First-principles data

| formula | space group | case | experiment | method | remark | result |
|---|---|---|---|---|---|---|
| Hg3S2Se | Cc | - | - | DFT (r2SCAN) | - | calculated bandgap energy 0.00 eV |
| alpha-quartz germanium(IV) oxide | P3221 | +0.75% uniaxial strain along [1-100] | - | DFT-PBEsol | - | electron band mass 0.40 m_0 |
| SrSnNCl | R3m | - | - | PBE+D3(BJ) | - | cell volume per atom 22.7 Å³ per atom |
| ordered PtGe0.5Si0.5 | P4/mmm | - | - | DFT (r2SCAN) | - | enthalpy of formation -0.06 eV/atom |
| VTiZrN3 | P3m1 | - | - | rev-vdW-DF2 | - | DOS near EF (about ±0.4 eV) 0.548 states/eV per atom |
| TaNbC2 | C2/m | - | - | LAK | - | DOS near EF (about ±0.4 eV) 0.326 states/eV per atom |
| defect chalcopyrite cadmium gallium telluride | - | -1.5% uniaxial strain along [001] | unstrained CdGa2Te4 (I-4): volume = 31.32 Å³/atom (diffraction) | DFT-PBE | - | cell volume per atom 33.3 Å³ per atom |
| TaNbSi2 | R-3m | - | - | optB88-vdW | - | calculated bandgap energy 0.00 eV |
| ordered AlP0.5As0.5 | R3m | - | - | PBE+D3(BJ) | - | electron band mass 0.32 m_0 |
| orthorhombic perovskite yttrium orthocobaltite | - | - | - | DFT (r2SCAN) | - | maximum site-projected spin moment 0.010 μB |
| ordered Ga0.2Al0.8P | Imm2 | -1% uniaxial strain along [010] | - | GFN1-xTB (tight binding) | - | cell volume per atom 21.5 Å³ per atom |
| NbMo3S4Se4 | P3m1 | - | - | GFN1-xTB (tight binding) | doubtful: it relaxed to a cell whose proportions differ from the given one's by over 8% | calculated bandgap energy 0.00 eV |
| ScSbSeTe2 | - | free-standing 2D crystal | - | HSEsol | - | calculated bandgap energy 1.52 eV |
| CoNa2CsF5 | P4/mbm | - | - | PBE+U | - | enthalpy of formation -2.65 eV/atom |
| ZrAl2SrO6 | P4/mmm | - | - | MACE-MPA-0+D3(BJ) (machine-learned potential) | - | modulus of rigidity (Hill average) 133.8 GPa; E_VRH 326.6 GPa; elastic constant C11 345.5 GPa; elastic constant C12 134.8 GPa; elastic constant C13 103.0 GPa; elastic constant C33 378.7 GPa |
| vanadyl molybdate (VMoO5) | - | free-standing 2D crystal, -1% uniaxial strain in its plane, at right angles to a shortest lattice vector | - | DFT-PBEsol | - | DOS near EF (about ±0.2 eV) 0.224 states/eV per atom; spin polarization P close to the Fermi level 26.43 %; strain energy 0.216 meV atom⁻¹; uniaxial stress (tension positive) -0.319 N/m |
| Si2GeSn | Pmm2 | -2.4% biaxial strain in the (001) plane | - | WC | - | cell volume per atom 23.3 Å³ per atom |
| LiMg | Pm-3m | on the lattice of MgAg | - | PET-OMAD-S (machine-learned potential) | - | compression modulus 38 GPa |
| W3Ge2Si4 | Fmm2 | -1.6% biaxial strain in the (010) plane | - | PET-MAD-S 1.6 (machine-learned potential) | - | cell volume per atom 13.5 Å³ per atom |
| CrNbW2N4 | P3m1 | +2% biaxial strain in the (0001) plane, other dimensions held | - | DFT (r2SCAN) | - | average nearest-neighbor distance 2.156 Å; shortest W–X distance (X in the first shell) 2.139 Å; first-shell W bond distance (max.) 2.294 Å |
| NbZr2HfSe8 | R3m | at 4 GPa | - | DFT-PBEsol | - | unit cell dimension a 4.850 Å; lattice parameter c 34.79 Å; mass density 7.630 g cm⁻³; average nearest-neighbor distance 2.629 Å |
| MgSr3O4 | P4/mmm | - | - | SevenNet-0 (machine-learned potential) | - | cell volume per atom 16.0 Å³ per atom |
| NbBiSr2O6 | P4/mmm | - | - | MACE-MPA-0 (machine-learned potential) | - | frequency of the lowest Γ-point optical mode (negative values denote imaginary frequencies) -174.7 cm-1 |
| VWSSe3 | P3m1 | +1% biaxial strain in the (0001) plane | - | PBE+D3(BJ) | - | net spin moment 0.15 μB/atom |